First-principles data

In the lab, unstrained BaYb2NiO5 (Immm) shows a volume of 13.11 Å³/atom (diffraction). When BaYb2NiO5 (Immm, #71) (under uniaxial strain of +1.5% in the [001] direction) is calculated with PET-OMat-S (machine-learned potential), the volume is 13.6 Å³/atom.